Relaxed structures from a DFT study of Te on Se's site in As2Se3 (C2/m)

They can include metastable forms and reference structures, such as a clean host or a free molecule. Learned potentials proposed many of the starting structures, and made any amorphous part.

A periodic cell (As20Se29Te), relaxed in r2SCAN+rVV10 with forces of up to 0.14 eV/Å left:
50
Lattice="-0.8078 0 9.4708 6.8407 -9.333 0.0162 6.8407 9.333 0.0162" pbc="T T T"
Se 5.024 -5.595 0.326
Se 5.013 -1.861 0.306
Se 11.852 0.003 0.335
Se 5.015 1.867 0.301
Se 5.033 5.6 0.323
As 9.544 -3.725 1.335
As 2.686 -1.913 1.328
As 9.53 0.003 1.339
As 2.683 1.914 1.325
As 9.533 3.725 1.338
Se 7.096 -7.455 2.713
Se 7.074 -3.718 2.728
Se 7.082 -0.001 2.72
Se 7.064 3.719 2.722
Se 7.089 7.463 2.717
Se 3.422 -3.762 3.227
Se 10.303 -1.855 3.234
Se 3.448 -0.001 3.185
Se 10.297 1.859 3.229
Se 3.429 3.762 3.228
As 8.049 -5.573 4.096
As 8.059 -1.865 4.083
As 1.218 0.001 4.05
As 8.052 1.867 4.077
As 8.04 5.577 4.091
As 4.838 -5.593 5.418
As 4.855 -1.87 5.386
As 11.637 0 5.41
As 4.858 1.869 5.386
As 4.829 5.591 5.41
Se 9.44 -3.734 6.293
Se 2.624 -1.862 6.268
Se 9.419 0.003 6.319
Se 2.628 1.862 6.271
Se 9.443 3.738 6.295
Se 5.846 -0.002 6.722
Se 5.791 7.455 6.742
Se 5.794 -7.455 6.752
Se 5.808 -3.73 6.784
Se 5.808 3.732 6.779
As 3.378 0 8.134
As 3.364 -3.734 8.182
As 10.188 -1.873 8.193
As 10.185 1.873 8.19
As 3.37 3.728 8.177
Te 0.826 -0.001 9.111
Se 7.871 -5.576 9.205
Se 7.863 -1.868 9.196
Se 7.859 1.864 9.194
Se 7.868 5.574 9.202

A periodic cell (As20Se29Te, charge -2), relaxed in r2SCAN+rVV10 with forces of up to 0.11 eV/Å left:
50
Lattice="-0.8078 0 9.4708 6.8407 -9.333 0.0162 6.8407 9.333 0.0162" pbc="T T T"
Se 5.069 -5.592 0.236
Se 5.047 -1.869 0.248
Se 5.048 1.87 0.244
Se 5.072 5.599 0.236
Se 11.89 0.001 0.258
As 9.492 -3.725 1.338
As 2.631 -1.921 1.338
As 9.503 0.005 1.326
As 2.632 1.926 1.341
As 9.49 3.721 1.339
Se 7.113 -7.454 2.836
Se 7.114 -3.708 2.848
Se 7.12 -0.002 2.839
Se 7.112 3.709 2.846
Se 7.112 7.456 2.835
Se 3.45 -3.758 3.221
Se 10.346 -1.859 3.249
Se 3.477 -0.001 3.21
Se 10.342 1.861 3.245
Se 3.457 3.756 3.224
As 8.088 -5.572 4.227
As 8.12 -1.858 4.216
As 1.262 -0.001 4.178
As 8.115 1.856 4.212
As 8.085 5.572 4.227
As 4.827 -5.596 5.301
As 4.792 -1.86 5.273
As 11.585 -0.001 5.257
As 4.795 1.862 5.271
As 4.819 5.6 5.295
Se 9.421 -3.736 6.283
Se 2.581 -1.861 6.26
Se 9.399 0.003 6.295
Se 2.585 1.863 6.263
Se 9.424 3.735 6.283
Se 5.763 -7.462 6.643
Se 5.791 0 6.628
Se 5.765 7.465 6.639
Se 5.794 -3.724 6.665
Se 5.792 3.726 6.661
As 3.375 0 8.148
As 3.42 -3.731 8.165
As 10.23 -1.882 8.162
As 10.228 1.884 8.161
As 3.423 3.732 8.165
Te 0.77 0.003 9.145
Se 7.82 -5.569 9.284
Se 7.814 -1.867 9.265
Se 7.809 1.862 9.263
Se 7.82 5.568 9.283

A periodic cell (As20Se29Te), relaxed in r2SCAN+rVV10 with forces of up to 0.17 eV/Å left:
50
Lattice="-0.8078 0 9.4708 6.8407 -9.333 0.0162 6.8407 9.333 0.0162" pbc="T T T"
Se 5.002 -5.622 0.31
Se 5.003 -1.901 0.288
Se 11.848 0 0.325
Se 5.004 1.897 0.287
Se 5.005 5.622 0.31
As 9.522 -3.718 1.323
As 2.699 -1.887 1.286
As 9.525 0.001 1.32
As 2.694 1.885 1.285
As 9.518 3.723 1.321
Se 7.061 -7.485 2.736
Se 7.061 -3.742 2.738
Se 7.09 -0.002 2.736
Se 7.055 3.74 2.737
Se 7.058 7.484 2.738
Se 3.427 -3.744 3.178
Se 10.285 -1.869 3.208
Se 10.283 1.866 3.205
Se 3.43 3.739 3.183
Te 3.644 -0.004 3.258
As 8.043 -5.603 4.085
As 8.056 -1.883 4.098
As 1.137 -0.001 4.105
As 8.054 1.882 4.096
As 8.041 5.602 4.084
As 4.836 -5.607 5.437
As 11.684 -0.001 5.441
As 4.829 5.607 5.433
As 4.868 -1.862 5.451
As 4.868 1.864 5.453
Se 9.416 -3.717 6.275
Se 2.621 -1.87 6.275
Se 9.436 -0.001 6.272
Se 2.62 1.868 6.28
Se 9.42 3.713 6.275
Se 5.807 -7.476 6.793
Se 5.799 -3.776 6.814
Se 5.841 -0.002 6.805
Se 5.798 3.775 6.81
Se 5.806 7.474 6.791
As 3.333 -3.767 8.154
As 10.171 -1.857 8.181
As 3.338 0.002 8.16
As 10.169 1.856 8.181
As 3.334 3.764 8.156
Se 1.023 0 9.137
Se 7.861 -5.579 9.17
Se 7.844 -1.86 9.175
Se 7.843 1.851 9.174
Se 7.858 5.577 9.167

A periodic cell (As20Se29Te, charge -2), relaxed in r2SCAN+rVV10:
50
Lattice="-0.8078 0 9.4708 6.8407 -9.333 0.0162 6.8407 9.333 0.0162" pbc="T T T"
Se 11.905 0.002 0.22
Se 5.004 -5.546 0.322
Se 4.952 -1.887 0.261
Se 4.953 1.885 0.262
Se 5.007 5.543 0.322
As 9.549 -3.704 1.261
As 9.546 3.702 1.264
As 2.685 -1.835 1.429
As 9.611 -0.001 1.369
As 2.688 1.83 1.431
Se 7.273 -0.002 2.729
Se 7.066 -7.473 2.817
Se 7.096 -3.685 2.818
Se 7.094 3.683 2.817
Se 7.069 7.472 2.817
Te 3.867 -0.003 3.067
Se 3.457 -3.727 3.244
Se 10.438 -1.865 3.167
Se 10.434 1.863 3.173
Se 3.456 3.722 3.25
As 8.234 -1.863 4.12
As 8.228 1.862 4.119
As 8.06 -5.554 4.151
As 8.063 5.553 4.151
As 0.927 0 4.311
As 12.207 -0.001 5.251
As 4.798 -5.603 5.394
As 4.584 -1.85 5.384
As 4.576 1.841 5.378
As 4.806 5.598 5.396
Se 9.371 -3.688 6.224
Se 9.365 3.688 6.226
Se 2.38 -1.87 6.328
Se 2.377 1.866 6.331
Se 9.247 -0.003 6.461
Se 5.728 -3.767 6.728
Se 5.622 -0.001 6.693
Se 5.731 3.763 6.724
Se 5.811 -7.47 6.77
Se 5.817 7.472 6.771
As 10.095 -1.725 8.034
As 10.09 1.721 8.037
As 3.304 -3.78 8.24
As 3.206 -0.003 8.172
As 3.305 3.775 8.239
Se 7.835 -5.491 9.18
Se 7.842 -1.842 9.235
Se 7.838 1.837 9.235
Se 7.832 5.487 9.183
Se 0.943 -0.002 9.257

A periodic cell (As20Se29Te), relaxed in r2SCAN+rVV10 with forces of up to 0.19 eV/Å left:
50
Lattice="-0.8078 0 9.4708 6.8407 -9.333 0.0162 6.8407 9.333 0.0162" pbc="T T T"
Se 5.001 -5.599 0.309
Se 4.999 -1.867 0.322
Se 11.863 0.001 0.329
Se 4.998 1.864 0.321
Se 5.005 5.599 0.314
As 9.522 -3.752 1.333
As 2.667 -1.858 1.306
As 9.542 -0.002 1.337
As 2.666 1.857 1.308
As 9.52 3.754 1.329
Se 7.072 -7.472 2.73
Se 7.064 -3.732 2.711
Se 7.077 -0.003 2.718
Se 7.066 3.73 2.713
Se 7.068 7.468 2.733
Se 3.413 -3.732 3.176
Se 10.282 -1.873 3.205
Se 3.426 -0.003 3.191
Se 10.282 1.869 3.204
Se 3.416 3.726 3.181
As 8.037 -5.599 4.082
As 8.04 -1.872 4.068
As 1.195 -0.003 4.078
As 8.042 1.87 4.068
As 8.038 5.599 4.086
As 4.824 -5.637 5.403
As 4.848 -1.962 5.415
As 11.693 -0.001 5.421
As 4.853 1.96 5.419
As 4.823 5.633 5.404
Se 9.428 -3.728 6.297
Se 2.611 -1.87 6.265
Se 9.443 -0.003 6.269
Se 2.615 1.867 6.268
Se 9.427 3.725 6.293
Se 5.82 -7.477 6.769
Se 5.807 -3.803 6.779
Se 5.812 3.801 6.78
Se 5.817 7.474 6.771
Te 5.946 -0.003 6.903
As 3.321 -3.738 8.163
As 10.182 -1.868 8.193
As 3.367 0 8.202
As 10.181 1.863 8.191
As 3.323 3.737 8.164
Se 7.846 -5.6 9.171
Se 7.865 -1.885 9.199
Se 1.015 0 9.155
Se 7.867 1.876 9.198
Se 7.842 5.593 9.169

A periodic cell (As20Se29Te, charge +2), relaxed in r2SCAN+rVV10:
50
Lattice="-0.8078 0 9.4708 6.8407 -9.333 0.0162 6.8407 9.333 0.0162" pbc="T T T"
Se 4.976 -5.632 0.333
Se 4.979 5.632 0.332
Se 5.086 -1.9 0.356
Se 11.609 0 0.432
Se 5.088 1.9 0.354
As 9.468 -3.718 1.291
As 2.739 -1.888 1.318
As 9.349 0 1.299
As 2.738 1.887 1.317
As 9.466 3.72 1.29
Se 7.078 -7.486 2.616
Se 7.075 7.488 2.615
Se 7.071 -3.773 2.798
Se 7.066 3.773 2.794
Se 10.274 -1.856 3.137
Se 10.271 1.856 3.136
Se 3.417 -3.774 3.161
Se 3.41 -0.003 3.248
Se 3.42 3.771 3.168
Se 6.798 0 3.549
As 7.993 -5.671 4.047
As 1.145 -0.001 4.022
As 7.99 5.671 4.043
As 8.246 -2.106 4.328
As 8.24 2.107 4.32
As 4.641 -2.157 5.215
As 4.639 2.153 5.208
As 4.893 -5.696 5.437
As 4.893 5.693 5.433
As 11.786 0 5.467
Te 6.167 -0.005 6.115
Se 9.503 0 6.215
Se 9.455 -3.762 6.288
Se 2.595 -1.861 6.349
Se 2.597 1.858 6.347
Se 9.455 3.76 6.29
Se 5.804 -3.818 6.716
Se 5.804 3.815 6.711
Se 5.82 -7.488 6.875
Se 5.818 7.485 6.874
As 3.375 -3.722 8.223
As 10.117 -1.898 8.186
As 3.503 -0.001 8.197
As 10.115 1.894 8.186
As 3.378 3.717 8.223
Se 7.778 -1.907 9.123
Se 1.236 0 9.065
Se 7.777 1.901 9.119
Se 7.873 -5.636 9.17
Se 7.871 5.633 9.167

A periodic cell (As20Se29Te, charge -2), relaxed in r2SCAN+rVV10 with forces of up to 0.11 eV/Å left:
50
Lattice="-0.8078 0 9.4708 6.8407 -9.333 0.0162 6.8407 9.333 0.0162" pbc="T T T"
Se 5.045 -5.602 0.238
Se 5.027 -1.88 0.25
Se 11.906 0.002 0.247
Se 5.027 1.878 0.249
Se 5.046 5.602 0.239
As 9.47 -3.744 1.333
As 2.617 -1.845 1.33
As 2.618 1.843 1.329
As 9.467 3.744 1.334
As 9.5 -0.001 1.356
Se 7.083 -7.473 2.847
Se 7.098 -3.73 2.825
Se 7.111 -0.002 2.82
Se 7.096 3.726 2.825
Se 7.083 7.47 2.848
Se 3.457 -3.735 3.193
Se 10.316 -1.875 3.214
Se 3.478 -0.002 3.193
Se 10.313 1.871 3.213
Se 3.457 3.731 3.193
As 8.096 -5.612 4.193
As 8.083 -1.868 4.187
As 1.266 -0.002 4.182
As 8.08 1.862 4.187
As 8.095 5.607 4.194
As 4.779 -5.635 5.281
As 4.829 -1.948 5.32
As 11.643 0 5.298
As 4.831 1.947 5.321
As 4.781 5.633 5.281
Se 2.584 -1.876 6.247
Se 2.586 1.874 6.249
Se 9.397 -3.724 6.27
Se 9.415 -0.002 6.251
Se 9.395 3.723 6.27
Se 5.783 -7.475 6.65
Se 5.782 7.473 6.65
Se 5.77 -3.796 6.676
Se 5.773 3.793 6.677
Te 5.964 -0.002 6.81
As 3.346 -3.754 8.152
As 10.224 -1.869 8.189
As 3.408 -0.003 8.186
As 10.224 1.866 8.187
As 3.349 3.75 8.15
Se 0.949 -0.003 9.242
Se 7.796 -5.602 9.25
Se 7.82 -1.87 9.268
Se 7.82 1.864 9.271
Se 7.794 5.597 9.25

A periodic cell (As40Se59Te), relaxed in r2SCAN+rVV10:
100
Lattice="-13.6814 0 -0.0324 -6.0329 9.333 -9.487 -6.0329 -9.333 -9.487" pbc="T T T"
Se -13.881 0 -18.648
As -16.219 0.004 -17.674
Se -18.678 0.001 -16.252
Se -11.826 -1.864 -16.237
Se -11.827 1.865 -16.239
Se -15.432 -1.869 -15.819
Se -22.268 0 -15.83
Se -15.431 1.869 -15.82
As -10.83 -3.734 -14.869
As -17.666 -1.865 -14.883
As -10.818 0.001 -14.862
As -17.665 1.868 -14.883
As -10.831 3.737 -14.871
As -14.094 -3.737 -13.611
As -20.94 -1.956 -13.642
As -14.053 -0.002 -13.602
As -20.938 1.954 -13.64
As -14.093 3.734 -13.609
Se -9.498 -5.614 -12.663
Se -16.328 -3.733 -12.677
Se -9.487 -1.883 -12.673
Se -16.296 -0.001 -12.699
Se -9.486 1.883 -12.672
Se -16.328 3.732 -12.677
Se -9.498 5.612 -12.662
Se -19.936 -3.787 -12.256
Se -19.935 3.786 -12.253
Se -13.09 -5.605 -12.241
Se -13.071 -1.879 -12.234
Se -13.071 1.875 -12.233
Se -13.091 5.603 -12.24
Te -19.783 -0.003 -12.128
As -8.723 -7.474 -10.789
As -15.554 -5.609 -10.812
As -8.736 -3.748 -10.801
As -15.543 -1.876 -10.81
As -8.701 -0.002 -10.786
As -15.543 1.868 -10.812
As -8.736 3.741 -10.799
As -15.554 5.601 -10.811
As -8.723 7.468 -10.788
Se -11.057 -7.469 -9.818
Se -17.893 -5.605 -9.838
Se -11.063 -3.739 -9.831
Se -17.884 -1.886 -9.844
Se -11.086 0 -9.804
Se -17.884 1.885 -9.844
Se -11.064 3.739 -9.83
Se -17.893 5.605 -9.838
Se -11.058 7.468 -9.818
Se -14.677 -7.469 -9.183
Se -7.851 -5.598 -9.162
Se -14.679 -3.738 -9.181
Se -7.864 -1.858 -9.17
Se -14.69 0 -9.173
Se -7.863 1.859 -9.17
Se -14.68 3.738 -9.181
Se -7.85 5.599 -9.161
Se -14.677 7.469 -9.184
As -17.018 -7.467 -8.207
As -10.184 -5.595 -8.186
As -17.021 -3.741 -8.203
As -10.21 -1.853 -8.2
As -17.028 0.004 -8.209
As -10.211 1.86 -8.201
As -17.021 3.748 -8.204
As -10.183 5.603 -8.186
As -17.017 7.475 -8.207
Se -12.645 -5.6 -6.764
Se -5.809 -3.732 -6.763
Se -12.662 -1.868 -6.759
Se -5.825 0.001 -6.767
Se -12.66 1.87 -6.761
Se -5.808 3.734 -6.762
Se -12.645 5.602 -6.766
Se -16.245 -5.588 -6.351
Se -16.244 5.588 -6.351
Se -9.409 -3.731 -6.326
Se -16.259 -1.857 -6.348
Se -9.426 0 -6.336
Se -16.259 1.858 -6.348
Se -9.41 3.731 -6.326
As -11.643 -3.732 -5.393
As -4.818 -1.862 -5.395
As -11.658 0.001 -5.393
As -4.817 1.865 -5.395
As -11.643 3.736 -5.394
As -14.905 -3.699 -4.134
As -8.068 -1.868 -4.124
As -14.91 -0.001 -4.128
As -8.068 1.865 -4.124
As -14.905 3.696 -4.134
Se -10.302 -1.866 -3.191
Se -3.466 -0.001 -3.168
Se -10.302 1.866 -3.19
Se -13.899 -1.854 -2.754
Se -7.062 -0.001 -2.751
Se -13.898 1.852 -2.755
As -9.518 -0.003 -1.324
Se -11.859 0 -0.344

A periodic cell (As40Se59Te, charge +2), relaxed in r2SCAN+rVV10:
100
Lattice="-13.6814 0 -0.0324 -6.0329 9.333 -9.487 -6.0329 -9.333 -9.487" pbc="T T T"
Se -14.107 -0.001 -18.492
As -16.382 0.005 -17.668
Se -11.871 -1.872 -16.251
Se -11.875 1.874 -16.25
Se -15.432 -1.891 -15.78
Se -22.339 0.003 -15.804
Se -15.428 1.89 -15.781
Se -18.899 0.001 -15.413
As -10.929 -3.759 -14.88
As -10.897 0.003 -14.855
As -10.932 3.759 -14.882
As -17.474 -2.129 -14.561
As -17.47 2.13 -14.564
As -21.168 -2.162 -13.885
As -21.169 2.16 -13.893
As -14.035 -3.756 -13.589
As -14.013 -0.005 -13.599
As -14.038 3.755 -13.593
Te -19.665 -0.004 -12.878
Se -16.301 -3.824 -12.71
Se -9.551 -1.901 -12.686
Se -16.264 -0.004 -12.709
Se -9.551 1.901 -12.688
Se -16.303 3.823 -12.713
Se -9.546 -5.651 -12.633
Se -9.546 5.651 -12.635
Se -19.999 -3.816 -12.36
Se -20.001 3.816 -12.367
Se -13.076 -5.607 -12.207
Se -13.078 -1.886 -12.203
Se -13.084 1.882 -12.206
Se -13.083 5.604 -12.208
As -8.814 -7.453 -10.789
As -8.756 -3.767 -10.808
As -15.556 -1.877 -10.806
As -8.646 -0.007 -10.8
As -15.556 1.874 -10.803
As -8.757 3.758 -10.812
As -8.819 7.444 -10.789
As -15.531 -5.666 -10.739
As -15.53 5.662 -10.737
Se -10.917 0 -9.956
Se -17.907 -5.628 -9.857
Se -17.936 -1.879 -9.911
Se -17.939 1.882 -9.908
Se -17.911 5.629 -9.854
Se -11.122 -7.443 -9.806
Se -11.067 -3.728 -9.799
Se -11.066 3.728 -9.801
Se -11.124 7.443 -9.805
Se -7.896 -5.611 -9.166
Se -7.84 -1.882 -9.185
Se -14.74 0.001 -9.206
Se -7.838 1.881 -9.187
Se -7.895 5.609 -9.167
Se -14.695 -7.46 -9.113
Se -14.73 -3.717 -9.146
Se -14.726 3.717 -9.149
Se -14.692 7.456 -9.117
As -17.108 -3.687 -8.26
As -17.108 3.692 -8.262
As -17.077 -7.466 -8.192
As -10.155 -1.885 -8.187
As -17.105 0.005 -8.216
As -10.15 1.893 -8.189
As -17.078 7.467 -8.193
As -10.209 -5.585 -8.146
As -10.206 5.59 -8.145
Se -5.878 -3.726 -6.775
Se -12.653 -1.827 -6.832
Se -5.872 0.004 -6.796
Se -12.653 1.833 -6.83
Se -5.873 3.729 -6.775
Se -12.628 -5.555 -6.622
Se -12.627 5.553 -6.621
Se -16.325 -1.831 -6.402
Se -16.324 1.836 -6.403
Se -16.324 -5.502 -6.331
Se -9.411 -3.687 -6.349
Se -9.413 0.001 -6.298
Se -9.41 3.688 -6.348
Se -16.323 5.501 -6.329
As -11.664 -3.631 -5.402
As -4.868 -1.847 -5.411
As -11.674 0.001 -5.432
As -4.865 1.848 -5.408
As -11.663 3.632 -5.398
As -14.939 -3.614 -4.126
As -8.069 -1.85 -4.089
As -14.933 0 -4.097
As -8.063 1.849 -4.086
As -14.937 3.613 -4.12
Se -3.516 -0.001 -3.192
Se -10.291 -1.841 -3.127
Se -10.287 1.837 -3.127
Se -13.944 -1.823 -2.702
Se -7.062 -0.004 -2.702
Se -13.944 1.817 -2.699
As -9.513 -0.003 -1.312
Se -11.877 -0.002 -0.303

A periodic cell (As20Se29Te, charge +2), relaxed in HSE06:
50
Lattice="-0.8078 0 9.4708 6.8407 -9.333 0.0162 6.8407 9.333 0.0162" pbc="T T T"
Se 4.93 -5.653 0.327
Se 5.086 -1.924 0.328
Se 5.086 1.925 0.324
Se 4.933 5.653 0.325
Se 11.532 -0.001 0.438
As 9.476 -3.703 1.304
As 2.774 -1.891 1.311
As 9.304 0.003 1.326
As 2.773 1.889 1.311
As 9.474 3.707 1.303
Se 7.121 -7.495 2.624
Se 7.117 7.496 2.622
Se 7.085 -3.798 2.873
Se 7.078 3.799 2.866
Se 10.241 -1.855 3.119
Se 10.237 1.855 3.119
Se 3.429 -3.77 3.167
Se 3.434 -0.004 3.246
Se 3.434 3.767 3.177
Se 6.811 0.005 3.548
As 1.172 -0.001 4.001
As 8.03 -5.699 4.064
As 8.026 5.698 4.058
As 8.232 2.123 4.345
As 8.244 -2.124 4.357
As 4.665 -2.17 5.202
As 4.658 2.166 5.191
As 4.87 -5.72 5.424
As 4.868 5.717 5.418
As 11.763 0 5.488
Te 6.17 -0.006 6.07
Se 9.484 0 6.211
Se 9.445 -3.757 6.254
Se 9.448 3.755 6.262
Se 2.636 -1.856 6.36
Se 2.634 1.853 6.359
Se 5.794 -3.841 6.667
Se 5.789 3.838 6.659
Se 5.786 -7.495 6.866
Se 5.783 7.491 6.864
As 3.361 -3.697 8.224
As 10.074 -1.897 8.199
As 3.519 -0.004 8.165
As 10.072 1.894 8.199
As 3.361 3.691 8.225
Se 7.772 -1.925 9.149
Se 1.296 0 9.063
Se 7.77 1.918 9.144
Se 7.905 -5.661 9.181
Se 7.905 5.657 9.177

A periodic cell (As20Se29Te), relaxed in HSE06:
50
Lattice="-0.8078 0 9.4708 6.8407 -9.333 0.0162 6.8407 9.333 0.0162" pbc="T T T"
Se 4.981 -5.594 0.292
Se 4.974 -1.858 0.293
Se 11.837 0 0.314
Se 4.976 1.855 0.292
Se 4.983 5.594 0.293
As 9.538 -3.744 1.333
As 2.68 -1.85 1.308
As 9.556 0 1.341
As 2.68 1.85 1.308
As 9.536 3.746 1.332
Se 7.084 -7.473 2.746
Se 7.089 -3.73 2.726
Se 7.097 -0.002 2.732
Se 7.09 3.727 2.728
Se 7.083 7.47 2.749
Se 3.429 -3.732 3.169
Se 10.286 -1.87 3.205
Se 3.43 -0.003 3.176
Se 10.286 1.866 3.204
Se 3.429 3.727 3.173
As 8.059 -5.603 4.072
As 8.058 -1.869 4.068
As 1.213 -0.002 4.069
As 8.058 1.866 4.069
As 8.061 5.6 4.074
As 4.81 -5.635 5.414
As 4.838 -1.955 5.424
As 11.667 -0.001 5.436
As 4.841 1.953 5.426
As 4.81 5.63 5.415
Se 9.425 -3.723 6.302
Se 2.611 -1.881 6.263
Se 9.433 -0.003 6.285
Se 2.614 1.879 6.266
Se 9.424 3.72 6.299
Se 5.795 -7.476 6.755
Se 5.787 -3.795 6.768
Se 5.791 3.791 6.769
Se 5.794 7.473 6.756
Te 5.953 -0.003 6.889
As 3.3 -3.744 8.158
As 10.165 -1.868 8.195
As 3.344 0 8.191
As 10.164 1.862 8.194
As 3.302 3.74 8.159
Se 7.867 -5.595 9.19
Se 7.887 -1.868 9.207
Se 1.014 -0.001 9.191
Se 7.886 1.861 9.205
Se 7.865 5.589 9.19

A periodic cell (As20Se29Te, charge +2), relaxed in DD-RSH-CAM:
50
Lattice="-0.8078 0 9.4708 6.8407 -9.333 0.0162 6.8407 9.333 0.0162" pbc="T T T"
Se 4.949 -5.642 0.317
Se 5.081 -1.919 0.33
Se 5.083 1.919 0.328
Se 4.952 5.642 0.315
Se 11.57 0 0.43
As 9.472 -3.712 1.306
As 2.76 -1.889 1.317
As 9.326 0.001 1.316
As 2.759 1.888 1.317
As 9.471 3.715 1.304
Se 7.117 -7.492 2.626
Se 7.113 7.493 2.624
Se 7.094 -3.777 2.841
Se 7.089 3.777 2.835
Se 10.27 -1.85 3.134
Se 10.268 1.85 3.133
Se 3.434 -3.771 3.165
Se 3.438 3.769 3.173
Se 3.436 -0.003 3.251
Se 6.814 0.002 3.564
As 1.171 -0.001 4.016
As 8.025 -5.681 4.059
As 8.022 5.681 4.054
As 8.245 2.106 4.346
As 8.252 -2.105 4.355
As 4.639 -2.158 5.192
As 4.636 2.154 5.184
As 4.869 -5.705 5.424
As 4.868 5.701 5.419
As 11.759 0 5.472
Te 6.173 -0.005 6.078
Se 9.477 0 6.212
Se 9.443 -3.759 6.271
Se 2.6 1.851 6.35
Se 9.443 3.757 6.276
Se 2.599 -1.854 6.351
Se 5.781 -3.819 6.684
Se 5.779 3.816 6.679
Se 5.784 -7.494 6.866
Se 5.782 7.49 6.864
As 3.366 -3.713 8.215
As 10.092 -1.9 8.191
As 3.512 -0.002 8.181
As 10.09 1.896 8.191
As 3.368 3.707 8.215
Se 7.78 -1.919 9.147
Se 1.266 0 9.071
Se 7.779 1.912 9.144
Se 7.894 -5.649 9.189
Se 7.893 5.646 9.186

A periodic cell (As20Se29Te), relaxed in DD-RSH-CAM:
50
Lattice="-0.8078 0 9.4708 6.8407 -9.333 0.0162 6.8407 9.333 0.0162" pbc="T T T"
Se 4.987 -5.594 0.29
Se 4.98 -1.859 0.293
Se 11.845 0 0.312
Se 4.982 1.856 0.292
Se 4.989 5.594 0.291
As 9.534 -3.744 1.336
As 2.674 -1.851 1.31
As 9.553 0 1.344
As 2.674 1.851 1.311
As 9.531 3.745 1.334
Se 7.087 -7.473 2.746
Se 7.094 -3.729 2.726
Se 7.103 -0.002 2.731
Se 7.095 3.726 2.727
Se 7.086 7.47 2.749
Se 3.436 -3.731 3.175
Se 10.294 -1.871 3.21
Se 3.437 -0.003 3.182
Se 10.294 1.866 3.21
Se 3.436 3.726 3.178
As 8.062 -5.603 4.083
As 8.06 -1.869 4.079
As 1.215 -0.002 4.08
As 8.061 1.866 4.08
As 8.063 5.601 4.085
As 4.807 -5.635 5.401
As 4.835 -1.955 5.413
As 11.664 -0.001 5.424
As 4.839 1.952 5.414
As 4.807 5.631 5.403
Se 9.417 -3.723 6.296
Se 2.604 -1.879 6.258
Se 9.423 -0.003 6.279
Se 2.607 1.877 6.26
Se 9.416 3.72 6.293
Se 5.789 -7.476 6.756
Se 5.781 -3.794 6.767
Se 5.785 3.791 6.768
Se 5.789 7.473 6.756
Te 5.957 -0.003 6.893
As 3.305 -3.744 8.157
As 10.17 -1.868 8.192
As 3.348 0 8.191
As 10.168 1.862 8.192
As 3.307 3.739 8.157
Se 7.861 -5.594 9.192
Se 7.88 -1.868 9.209
Se 1.007 -0.001 9.191
Se 7.88 1.861 9.208
Se 7.858 5.589 9.191
